Cd4STe3 in P3m1 / r²SCAN / density 5.494 g/cm³ / mean distance to the nearest neighbour 2.725 Å / lattice constant a 4.519 Å / lattice constant c 14.78 Å / mean distance from the Cd site to its 4 nearest neighbours 2.772 Å
tetragonal BaCu2O4 in I41/a / r²SCAN / density 5.868 g/cm³ / mean distance to the nearest neighbour 1.957 Å / lattice constant a 6.270 Å / lattice constant c 9.457 Å / mean distance from the Ba site to its 8 nearest neighbours 2.729 Å
orthorhombic Ti5Co in Cmmm / r²SCAN / density 5.279 g/cm³ / mean distance to the nearest neighbour 2.609 Å / lattice constant a 4.456 Å / lattice constant b 13.71 Å / lattice constant c 3.071 Å / mean distance from the Co site to its 8 nearest neighbours 2.593 Å
ScNb2Al4 in I4/mmm / r²SCAN / density 4.512 g/cm³ / mean distance to the nearest neighbour 2.714 Å / lattice constant a 6.768 Å / lattice constant c 5.442 Å / mean distance from the Nb site to its 10 nearest neighbours 2.784 Å
rhombohedral Y2Pt3Cu in R-3m / PBEsol / density 12.97 g/cm³ / mean distance to the nearest neighbour 2.734 Å / lattice constant a 5.436 Å / lattice constant c 12.41 Å / mean distance from the Pt site to its 6 nearest neighbours 2.677 Å
rock-salt TaO / r²SCAN / density 14.72 g/cm³ / mean distance to the nearest neighbour 2.231 Å / lattice constant a 4.463 Å / mean distance from the O site to its 6 nearest neighbours 2.231 Å; vs expt.: a = 4.38 Å (diffraction)
RuNi3Si8 in Pm-3m, +1.6% biaxial strain in the (001) plane / r²SCAN / density 5.117 g/cm³ / mean distance to the nearest neighbour 2.355 Å / shortest distance from Ru to its first shell of neighbours 2.409 Å / longest distance from Ru to its first shell of neighbours 2.409 Å / strain normal to the (001) plane -2.146 %
trigonal Ge5Sn in P3m1 / r²SCAN / density 5.365 g/cm³ / mean distance to the nearest neighbour 2.487 Å / lattice constant a 4.126 Å / lattice constant c 10.12 Å / mean distance from the Sn site to its 4 nearest neighbours 2.596 Å